Computed values

Compound & Space group & Functional & Volume [Å³/atom] & measured \\
\hline
AlNi & Imma & HISS & 11.7 & AlNi (Pm-3m): volume = 11.96 Å³/atom (diffraction) \\